Simulation summary

Calculations on Sn3Si3N8 in P-6, no. 174 with vdW-DF2 yield an average volume per atom of 14.3 Å³/atom.
With PET-OMat-S (machine-learned potential), we obtain for Ta3WO8 in Cmmm, no. 65 an average volume per atom of 12.2 Å³/atom.
In the lab, SnO2 (P42/mnm) shows a volume of 11.91 Å³/atom (diffraction). Calculations on fluorite-type tin(IV) oxide with r2SCAN (remark: doubtful) yield an average volume per atom of 10.9 Å³/atom.
Calculations on GeSb2Se4 in I-4m2, no. 119 (external pressure of 8 GPa) with PBEsol yield an average volume per atom of 22.8 Å³/atom.
With PBEsol, we obtain for Ba2ScNbSe6 in Fm-3m, no. 225 an average volume per atom of 26.7 Å³/atom.
With rev-vdW-DF2, we obtain for GeBi3SbTe7 in P3m1, no. 156 an average volume per atom of 33.0 Å³/atom.
Experiment gives unstrained NiSi (Pnma) a volume of 12.10 Å³/atom (diffraction). With PBE, we obtain for MnP-type nickel monosilicide in Pnma, no. 62 (+0.8% biaxial strain parallel to (001)) an average volume per atom of 12.3 Å³/atom.
Experimentally, FeS2 (Pa-3) has a volume of 13.25 Å³/atom (295 K, diffraction). With PBEsol, we obtain for pyrite iron disulphide an average volume per atom of 12.7 Å³/atom.
Calculations on lanthanum yttriate in P3m1, no. 156 with SevenNet-0 (machine-learned potential) yield an average volume per atom of 15.3 Å³/atom.
As measured, NiGe (Pnma) has a volume of 13.40 Å³/atom (diffraction). Calculations on orthorhombic nickel monogermanide with LDA yield an average volume per atom of 12.7 Å³/atom.
With PBE+D3(BJ), we obtain for BiTaBr8 in P2/m an average volume per atom of 32.0 Å³/atom.
Measurements on Se (P21/c) find a volume of 29.25 Å³/atom (150 K, diffraction). With PBE, we obtain for elemental selenium in C2/m, no. 12 an average volume per atom of 23.1 Å³/atom.